First-principles data

Formula	Symmetry	Case	Functional	Remark	Result	experiment
hexagonal gallium monophosphide	-	under uniaxial strain of +0.5% in the [11-20] direction	GFN1-xTB (tight binding)	-	lowest Γ-point phonon frequency excluding acoustic modes (imaginary reported as negative) 71.78 cm^-1	-
cubic perovskite SrCoO3	Pm-3m	-1% biaxial strain in the (001) plane	rSCAN	-	average volume per atom 10.9 Å^3/atom	unstrained SrCoO3 (Pm-3m): volume 11.23 Å³/atom (diffraction)
cubic Co-Ti compound CoTi	Pm-3m	at the lattice parameters of CoFe	PBEsol	without LO-TO splitting	highest optical phonon frequency at Γ 298 cm^-1	-
trigonal Ni₂PCl	P3m1	-	PET-OMat-S (machine-learned potential)	-	enthalpy of formation -0.20 eV per atom	-
monoclinic GeSi₂O₆	C2	-	rigid-ion Morse (force field)	-	average volume per atom 13.7 Å^3/atom	-
tetragonal Cr-Fe-Zn-Al compound CrFeZnAl	P4mm	-	SevenNet-0 (machine-learned potential)	-	average volume per atom 12.8 Å^3/atom	-
W2Se3S	-	sheet, +2% uniaxial strain along a shortest lattice vector	PBE	-	reciprocal of the direction-averaged inverse hole effective mass 0.423 m0; elastic strain energy 4.325 meV per atom; uniaxial stress as force per unit width (positive for tension) 2.214 N/m	-
hexagonal CsBa₂PI₂	P-6m2	at the lattice parameters of CsBa₂PBr₂	PBEsol+D3(BJ)	doubtful	reciprocal of the direction-averaged inverse hole effective mass 1.390 m0	-
monoclinic HfZrSiGeO₈	Cm	-	MACE-MPA-0 (machine-learned potential)	-	enthalpy of formation -2.86 eV per atom	-
cubic tritin tetranitride	I-43d	-	LDA	without LO-TO splitting	highest optical phonon frequency at Γ 733 cm^-1	-
ScGe2SbTe5	P3m1	-2% biaxial strain in the (0001) plane	rev-vdW-DF2	-	strain perpendicular to the (0001) plane 1.611 %	-
orthorhombic PdSeS	Pca2₁	+1.6% equibiaxial strain in (001)	HSEsol	-	calculated band gap 0.00 eV	unstrained PdSeS (alloy, Pbca): band gap 0.65 eV
monoclinic tantalum diarsenide	C2/m	+0.8% equibiaxial strain in (010)	PW91	-	calculated band gap 0.00 eV	-
tetragonal hafnium tin oxide HfSn₃O₈	I-42m	at the lattice parameters of HfZr₃O₈	PBEsol	-	lowest Γ-point phonon frequency excluding acoustic modes (imaginary reported as negative) -125.6 cm^-1; average ε_∞ 5.228; mean long-wavelength refractive index 2.287; birefringence n_∥ − n_⊥ relative to the optic axis -0.076	-
trigonal Al₂NP	P3m1	+2.4% equibiaxial strain in (10-10)	PET-MAD-S 1.6 (machine-learned potential)	-	elastic strain energy 13.56 meV per atom; ⟨σ_∥⟩ (tension positive) 5.903 GPa	-
Ta3NbC4	Cmmm	-	SevenNet-l3i5 (machine-learned potential)	-	energy relative to the I4/mmm ordering 0.640 meV per atom	-
O3-NaCrO2	R-3m	on the lattice of NaGaO2	PBEsol	-	mean distance to the closest neighbouring atom 2.103 Å; ⟨d⟩ from the Cr site to its 6 NNs 2.012 Å	-
Cd3STe2	I4/mmm	-	PBE	-	enthalpy of formation -0.32 eV per atom	-
trigonal Sr₂PbMgNb₂O₉	P-3m1	pressure: 5 GPa	PBEsol	-	calculated band gap 2.92 eV	-
monoclinic Na₅YSe₂S₂	P2₁	-	PET-OMat-S (machine-learned potential)	-	lowest Γ-point phonon frequency excluding acoustic modes (imaginary reported as negative) 40.25 cm^-1	-
B2 AlIr	Pm-3m	-	PBEsol	-	average volume per atom 13.4 Å^3/atom	-
cubic Pt-Au compound PtAu	Pm-3m	-	r2SCAN	-	average volume per atom 16.4 Å^3/atom	-
trigonal indium gallium selenide In₃GaSe₄	P3m1	-	r2SCAN+D3(BJ)	-	reciprocal of the direction-averaged inverse hole effective mass 0.209 m0	-
WC-type niobium(III) nitride	-	-	PBEsol	-	DOS within ~0.2 eV of E_F 0.118 states/eV per atom; G_Hill 227.7 GPa; modulus of elasticity (Hill average) 557.9 GPa; C11 603.0 GPa; C12 221.6 GPa; C13 148.4 GPa	NbN (hexagonal epsilon, P63/mmc): shear modulus 201 GPa (ceramic, 300 K, ultrasonic measurements); NbN (ε, hexagonal, P63/mmc): Young's modulus 480 GPa
hexagonal Nb₅CN₄	P-6m2	-	MACE-MPA-0 (machine-learned potential)	-	enthalpy of formation -0.88 eV per atom	-
trigonal Co-Pt-Cu compound Co₅Pt₂Cu	P3m1	-	r2SCAN	-	net magnetic moment μ 1.20 μB/atom	-
rhombohedral copper(I) gallium oxide	R3m	-	PW91	-	DOS within ~0.2 eV of E_F 0.379 states/eV per atom; Fermi velocity averaged over the Fermi surface 1.689 10⁵ m/s	-
hexagonal tungsten antimonide WSb	P6₃/mmc	at the lattice parameters of CrSb	PBEsol	doubtful	DOS within ~0.2 eV of E_F 1.057 states/eV per atom; Fermi velocity averaged over the Fermi surface 3.203 10⁵ m/s	-
trigonal tin platinum selenide SnPt₂Se₆	P-3m1	under uniaxial strain of +1% in the [0001] direction	PBE+D3(BJ)	-	⟨ε_⊥⟩ -0.155 %	-
rhombohedral scandium orthoaluminate	R32	R32 site ordering, fraction of unlike pairs = 88%	MACE-MPA-0 (machine-learned potential)	-	compression modulus 195 GPa	ScAlO3 (orthorhombic perovskite, Pnma): bulk modulus 232 GPa (298 K)
Mn3Ga	Pm-3n	-	r2SCAN	-	net magnetic moment μ 2.89 μB/atom	Mn3Ga (D022, I4/mmm): saturation moment per atom 0.26 μB
rock-salt lithium chloride	-	-	PBE+D2	-	m_e* 0.47 m0	-